First-principles data

Task: estimate the PW91 result for HfZr₃N₄ in P6̄m2.
Answer: density of electronic states g(E) within roughly 0.4 eV on either side of the Fermi level 0.273 states/eV per atom

Task: estimate the GGA-PBEsol result for GeSi2C2Sn in P3m1.
Answer: density of electronic states g(E) within roughly 0.4 eV on either side of the Fermi level 0.135 states/eV per atom

Task: estimate the LDA result for HfTi₂NbSi₈ in Amm2 ((001) plane strained biaxially by +3%).
Answer: density of electronic states g(E) within roughly 0.4 eV on either side of the Fermi level 0.363 states/eV per atom

Task: estimate the GGA-PBEsol result for MnMoN2 in P-6m2 (at 6 GPa).
Answer: density of electronic states g(E) within roughly 0.4 eV on either side of the Fermi level 0.477 states/eV per atom and maximum atom-resolved spin moment 1.952 μ_B

Task: estimate the r²SCAN result for GeGaSb₃Te₇ in P3m1.
Answer: density of electronic states g(E) within roughly 0.4 eV on either side of the Fermi level 0.230 states/eV per atom

Q: What does GGA-PBEsol give for Ag₆Cu₆Sn₃Sb in Pmm2?
A: The density of electronic states g(E) within roughly 0.4 eV on either side of the Fermi level is 0.262 states/eV per atom.

Task: estimate the GGA-PBE result for Pt₈GeSi₇ in Cm ((010) plane strained biaxially by +0.5%).
Answer: density of electronic states g(E) within roughly 0.4 eV on either side of the Fermi level 0.265 states/eV per atom, E(ε) − E(0) 0.578 meV per atom and mean in-plane stress σ∥ (positive = tensile) 1.157 GPa

Q: What does r²SCAN give for TiTa₅C₆ in P3̄m1?
A: The density of electronic states g(E) within roughly 0.4 eV on either side of the Fermi level is 0.297 states/eV per atom.

Q: What does r²SCAN give for Ge₂InSb₃Te₄Se₄ in Cm?
A: The density of electronic states g(E) within roughly 0.4 eV on either side of the Fermi level is 0.207 states/eV per atom.

Q: What does GGA-PBE give for W₂MoSnS₈ in P6̄m2?
A: The density of electronic states g(E) within roughly 0.4 eV on either side of the Fermi level is 0.087 states/eV per atom.

Q: What does vdW-DF2 give for Hf2WMo3N6 in P3m1 (+1.6% uniaxial strain along [0001])?
A: The density of electronic states g(E) within roughly 0.4 eV on either side of the Fermi level is 0.413 states/eV per atom.

Task: estimate the GGA-PBE result for Mg7V in I4/mmm (-2.4% biaxial strain in the (110) plane).
Answer: density of electronic states g(E) within roughly 0.4 eV on either side of the Fermi level 0.511 states/eV per atom, maximum atom-resolved spin moment 2.495 μ_B, E(ε) − E(0) 3.410 meV per atom and mean in-plane stress σ∥ (positive = tensile) -1.259 GPa

Task: estimate the PBEsol+D3 result for Ga₄B₂N₃As₃ in Cm (lattice parameters set to Ga₄B₂N₃Sb₃ values).
Answer: density of electronic states g(E) within roughly 0.4 eV on either side of the Fermi level 0.243 states/eV per atom

Task: estimate the RPBE result for PtNi₃ in C2/m (ferromagnetically ordered).
Answer: density of electronic states g(E) within roughly 0.4 eV on either side of the Fermi level 1.494 states/eV per atom, DOS spin polarization near EF -63.63 % and maximum atom-resolved spin moment 0.809 μ_B

Q: What does GGA-PBEsol give for TaVN₂ in P6̄?
A: The density of electronic states g(E) within roughly 0.4 eV on either side of the Fermi level is 0.244 states/eV per atom.

Q: What does r²SCAN give for V₆O₇F₅ in C2?
A: The density of electronic states g(E) within roughly 0.4 eV on either side of the Fermi level is 0.285 states/eV per atom, the DOS spin polarization near EF is 100 % and the maximum atom-resolved spin moment is 1.569 μ_B.

Q: What does GFN1-xTB (tight binding) give for TaNb₃S₈ in P2/m (+2% (001) biaxial strain, out-of-plane dimension fixed)?
A: The density of electronic states g(E) within roughly 0.4 eV on either side of the Fermi level is 0.956 states/eV per atom.

Q: What does GGA-PBEsol give for WGeSi in Cm (-3% uniaxial strain along [010])?
A: The density of electronic states g(E) within roughly 0.4 eV on either side of the Fermi level is 0.214 states/eV per atom, the E(ε) − E(0) is 14.17 meV per atom and the σ (uniaxial, tension positive) is -10.58 GPa.

Task: estimate the GGA-PBEsol result for NiAuIn₂ in C2/m.
Answer: density of electronic states g(E) within roughly 0.4 eV on either side of the Fermi level 0.412 states/eV per atom

Task: estimate the GGA-PBE result for Nb₄CP₃ in P3m1.
Answer: density of electronic states g(E) within roughly 0.4 eV on either side of the Fermi level 0.492 states/eV per atom

Task: estimate the r²SCAN result for WNb2VO8 in Pmmm.
Answer: density of electronic states g(E) within roughly 0.4 eV on either side of the Fermi level 0.409 states/eV per atom, DOS spin polarization near EF 40.50 % and maximum atom-resolved spin moment 1.785 μ_B

Q: What does PBE+U give for VTa₂NbSe₈ in Pmmm?
A: The density of electronic states g(E) within roughly 0.4 eV on either side of the Fermi level is 0.452 states/eV per atom, the DOS spin polarization near EF is 15.28 % and the maximum atom-resolved spin moment is 1.985 μ_B.

Q: What does rev-vdW-DF2 give for W₂Zr₂SeTe₇ in Pm (lattice parameters set to W₂Mo₂SeTe₇ values)?
A: The density of electronic states g(E) within roughly 0.4 eV on either side of the Fermi level is 0.719 states/eV per atom.

Q: What does GGA-PBEsol give for NbMo₃N₄ in P3̄m1?
A: The density of electronic states g(E) within roughly 0.4 eV on either side of the Fermi level is 0.449 states/eV per atom.

Q: What does GGA-PBEsol give for HfZr3Se8 in Cmmm?
A: The density of electronic states g(E) within roughly 0.4 eV on either side of the Fermi level is 0.590 states/eV per atom.

Task: estimate the LDA result for Sb₄Ga₃As₇ in R3m.
Answer: density of electronic states g(E) within roughly 0.4 eV on either side of the Fermi level 0.270 states/eV per atom

Q: What does GGA-PBEsol give for spinel LiV₂O₄ ((001) plane strained biaxially by +0.75%)?
A: The density of electronic states g(E) within roughly 0.4 eV on either side of the Fermi level is 0.634 states/eV per atom, the DOS spin polarization near EF is 70.39 %, the maximum atom-resolved spin moment is 1.006 μ_B, the E(ε) − E(0) is 0.719 meV per atom and the mean in-plane stress σ∥ (positive = tensile) is 1.581 GPa.

Q: What does r²SCAN give for NbCo₆Ge₆ in P6/mmm?
A: The density of electronic states g(E) within roughly 0.4 eV on either side of the Fermi level is 0.591 states/eV per atom.

Task: estimate the GGA-PBE result for Ti2CrN3 in C2/c.
Answer: density of electronic states g(E) within roughly 0.4 eV on either side of the Fermi level 0.462 states/eV per atom, DOS spin polarization near EF 8.57 % and maximum atom-resolved spin moment 2.408 μ_B

Task: estimate the GGA-PBE result for Ru₄PtCu₄Al₃ in Cm (+2% (001) biaxial strain, out-of-plane dimension fixed).
Answer: density of electronic states g(E) within roughly 0.4 eV on either side of the Fermi level 0.843 states/eV per atom, DOS spin polarization near EF -3.44 %, maximum atom-resolved spin moment 0.333 μ_B, E(ε) − E(0) 12.41 meV per atom and mean in-plane stress σ∥ (positive = tensile) 6.924 GPa

Task: estimate the r²SCAN result for ThFe4Al8 in I4/mmm (+1.5% uniaxial strain along [110]).
Answer: density of electronic states g(E) within roughly 0.4 eV on either side of the Fermi level 0.504 states/eV per atom, DOS spin polarization near EF -36.51 % and maximum atom-resolved spin moment 1.964 μ_B
In the lab, unstrained ThFe4Al8 (I4/mmm) shows an ordered moment of 1 μB (powder, for Fe, 1.5 K, neutron diffraction).

Task: estimate the GGA-PBEsol result for CoAg in Amm2.
Answer: density of electronic states g(E) within roughly 0.4 eV on either side of the Fermi level 1.161 states/eV per atom, DOS spin polarization near EF -72.26 % and maximum atom-resolved spin moment 1.796 μ_B